First-principles data

InAu2Sb3 (P3m1), at 1.5 GPa | TPSS | average DOS within approximately ±0.2 eV of the Fermi level: 0.495 states/eV per atom
monoclinic zirconia | PBE0@PBE | calculated electronic band gap: 6.3 eV; vs experimental value: band gap 5.5 eV
TiSi2O6 (C222), C222 order with 33% unlike pairs | PBE+U | calculated electronic band gap: 3.7 eV
Mg2CdZn3S6 (P3m1, No. 156) | PBEsol | E_form: -1.0 eV per atom
ordered AlSb0.5As0.5 (P-4m2, No. 115), atomic ordering with P222 symmetry | PBEsol | a-axis lattice constant: 4.191 Å | length of lattice vector c: 5.922 Å | theoretical density: 4.002 g cm⁻³ | mean nearest-neighbour (NN) spacing: 2.534 Å
CuCaAlAs2 (Pmmm, No. 47) | PBE+D4 | average DOS within approximately ±0.2 eV of the Fermi level: 0.356 states/eV per atom
Al3PAsSb (Imm2, No. 44) | PET-OMAD-S+D3(BJ) (machine-learned potential) | minimum optical phonon frequency ω_min at the Γ point (imaginary modes negative): 67.25 1/cm
Nb2TaPdSi4 (Pm, No. 6) | PBEsol | theoretical density: 8.051 g cm⁻³ | mean nearest-neighbour (NN) spacing: 2.545 Å | a-axis lattice constant: 5.336 Å | lattice constant b: 3.584 Å | length of lattice vector c: 6.431 Å | lattice angle β of the conventional cell: 101.0 degrees
ScGa3Al2As6 (P3m1, No. 156) | PET-MAD-S 1.6+D3(BJ) (machine-learned potential) | cell volume per atom: 23 A^3/atom
MgZnPI (P3m1, No. 156) | PBE | minimum optical phonon frequency ω_min at the Γ point (imaginary modes negative): 55.48 1/cm
NbNBr (Pmn21), +1.5% uniaxial strain along [100], other dimensions held | LDA | average DOS within approximately ±0.2 eV of the Fermi level: 0.460 states/eV per atom
InAl2N3 (P3m1, No. 156), uniaxial strain ∥ [11-20]: +3% | PBE | a-axis lattice constant: 3.251 Å | length of lattice vector c: 8.049 Å | theoretical density: 4.657 g cm⁻³ | mean nearest-neighbour (NN) spacing: 1.936 Å | minimum first-shell distance around Al: 1.871 Å | distance from Al to its farthest first-shell neighbor: 1.997 Å
ordered Cs0.5Li0.5Te (P6_3/mmc, No. 194) | PBE (remark: doubtful: the gap is so narrow that the bands may be crossed or inverted) | calculated electronic band gap: 0.1 eV
MnFe6Co (I4/mmm, No. 139) | PBEsol | magnetic moment per atom: 2.1 Bohr magnetons per atom
layered perovskite Li2La2Ti3O10, biaxial ε_∥ = +1.5%, (110) plane | r2SCAN | harmonic mean of the directional hole effective masses: 1.493 mₑ
Ba2VO4 (P21/c) | PBE+U | magnetic moment per atom: 0.1 Bohr magnetons per atom
PtCu3Sn4 (P2/m, No. 10) | PBE | average DOS within approximately ±0.2 eV of the Fermi level: 0.331 states/eV per atom
KCuH3 (I4/mcm, No. 140), uniaxial strain ∥ [110]: +2.4% | WC (remark: doubtful: it relaxed to a cell whose proportions differ from the given one's by over 8%) | elastic strain energy: -2.249 meV atom⁻¹ | uniaxial stress (tension positive): 0.085 GPa
AlBP2 (P-6m2) | PBE+D3(BJ) (remark: doubtful) | C44: 7.25 GPa | Hill-averaged Poisson ratio: 0.309
Sc2Sb2SeS3Te2, sheet | PBEsol (remark: without LO-TO splitting) | highest-frequency Γ mode without LO–TO splitting: 307 1/cm
Co2PtNi (Pmmm, No. 47), at the lattice parameters of Co2PtPd | PBEsol | magnetic moment per atom: 1.2 Bohr magnetons per atom
ScZnTlC2 (P-4m2), at 10 GPa | PBE | a-axis lattice constant: 3.775 Å | length of lattice vector c: 5.343 Å | theoretical density: 7.386 g cm⁻³ | mean nearest-neighbour (NN) spacing: 2.235 Å | minimum first-shell distance around C: 2.177 Å | distance from C to its farthest first-shell neighbor: 2.177 Å
ZrSi7C8 (P3m1, No. 156) | PET-OMAD-S (machine-learned potential) | E_form: -0.2 eV per atom
La2TiNiO6 (Fm-3m, No. 225) | LDA | magnetic moment per atom: 0.2 Bohr magnetons per atom
Ge3Si2C (Imm2, No. 44), uniaxial strain ∥ [001]: +3% | LDA | calculated electronic band gap: 0.0 eV
Sr2ZrSnO6 (P4/mmm, No. 123) | PBEsol | E_form: -2.8 eV per atom
ordered SnS1.5Se0.5 (Ima2, No. 46) | PBE+D3 | average electron effective mass: 0.37 mₑ
ScInN2 (Pmm2) | PBE (remark: doubtful) | harmonic mean of the directional hole effective masses: 0.491 mₑ
Pb2ZrTiO6 (Fm-3m) | PBEsol | harmonic mean of the directional hole effective masses: 0.442 mₑ
BeCdNF (P3m1, No. 156), 5 GPa | PBE | cell volume per atom: 14 A^3/atom
NbS2Cl2 (C2/m, No. 12), -2.4% strain along the [100] axis, no transverse cell relaxation | HSE06@PBE | calculated electronic band gap: 2.3 eV; vs experimental value: unstrained NbS2Cl2 (C2/m): band gap 1.89 eV (single crystal, 298 K, indirect, optical absorption)
ordered CsNbI1.5Br1.5 (Amm2, No. 38) | r2SCAN (remark: doubtful: it includes the strain energy of another functional's geometry) | E_form: -1.3 eV per atom